First-principles data

delafossite PdCrO$_2$, [0001], [1$\bar{1}$00] shear strain component = +1.2%
functional: DFT (PBE)
remark: not the ground state
Fermi-surface average of v$_F$: 2.986 10⁵ m/s
largest on-site spin moment: 2.753 μB
strain energy: 0.227 meV atom⁻¹
shearing stress (τ): 0.527 GPa
experiment: unstrained PdCrO2 (delafossite, R-3m): ordered moment 2.2 μB (single crystal, for Cr, 2 K, single-crystal neutron diffraction)

CuPt-ordered Ga$_{0.5}$Al$_{0.5}$As, +2% biaxial strain parallel to (0001)
functional: PBE+D3(BJ)
strain energy: 8.458 meV atom⁻¹
average in-plane stress (tensile positive): 2.914 GPa